Calculated properties

PBE+U run on brunogeierite (iron(II) orthogermanate) finished: E_form = -1.76 eV/atom
HSEsol run on ilmenite nickel titanium oxide finished: E_form = -2.58 eV/atom [expt.: formation enthalpy = -1202 kJ/mol (298 K, Kubaschewski's thermochemical tables)]
LAK run on Ta4AlC3 MAX phase finished: E_form = -0.52 eV/atom
PBEsol run on monoclinic CuHg(SeO3)2 in P21/c finished: E_form = -0.70 eV/atom
HSE06 run on body-centered cubic silver(I) phosphate finished: E_form = -1.16 eV/atom [expt.: formation enthalpy = -990 kJ/mol (cubic, 298 K)]
r2SCAN+D4 run on hexagonal CaMg2 in P63/mmc finished: E_form = -0.14 eV/atom [expt.: formation enthalpy = -40.2 kJ/mol (Laves phase, 298 K, Sn solution calorimetry)]
optB86b-vdW run on δ′-LiAl3 in Pm-3m finished: E_form = -0.11 eV/atom
rVV10 run on vacancy-ordered double perovskite cesium hexabromotellurate finished: E_form = -1.12 eV/atom
optB88-vdW run on RbBO2 in R-3c finished: E_form = -2.48 eV/atom [expt.: formation enthalpy = -971 kJ/mol (298 K)]
revPBE+D3 run on Na2O in Fm-3m finished: E_form = -1.33 eV/atom [expt.: formation enthalpy = -99 kcal/mol (298 K)]
revPBE+D3 run on rhombohedral perovskite praseodymium orthoaluminate finished: E_form = -3.24 eV/atom
r2SCAN0 run on monoclinic Na7Co2O6 in C2/c finished: E_form = -1.53 eV/atom
LAK run on zircon-type terbium orthovanadate finished: E_form = -3.34 eV/atom
PBE run on monoclinic SrHI3O9 in P21/c finished: E_form = -0.86 eV/atom
r2SCAN+D4 run on tetragonal gadolinium copper oxide (Gd2CuO4) in I4/mmm finished: E_form = -2.92 eV/atom
BEEF-vdW run on thio-LISICON Li4GeS4 finished: E_form = -1.12 eV/atom
PBE run on monoclinic AsSeI in P21/c finished: E_form = -0.19 eV/atom
rVV10 run on rock-salt strontium monotelluride in Fm-3m finished: E_form = -1.76 eV/atom
optB86b-vdW run on Ni3Ti-type ZrPd3 finished: E_form = -0.86 eV/atom [expt.: formation enthalpy = -338 kJ/mol]
r2SCAN-L run on monoclinic Cs2Hg3I8 in Cm finished: E_form = -0.78 eV/atom
PBEsol run on marcasite-type OsAs2 finished: E_form = -0.24 eV/atom
optB86b-vdW run on YAP (yttrium monoaluminate) finished: E_form = -3.57 eV/atom [expt.: formation enthalpy = -1813.4 kJ/mol, or -3.7589 eV/atom (perovskite, 298 K)]
r2SCAN+D3 run on KF in Fm-3m finished: E_form = -2.98 eV/atom [expt.: formation enthalpy = -568.61 kJ/mol (B1, 298 K)]
r2SCAN+D3 run on fluorite europium difluoride finished: E_form = -4.12 eV/atom [expt.: formation enthalpy = -1188 kJ/mol (298 K, Knudsen effusion with gas dissociation energy)]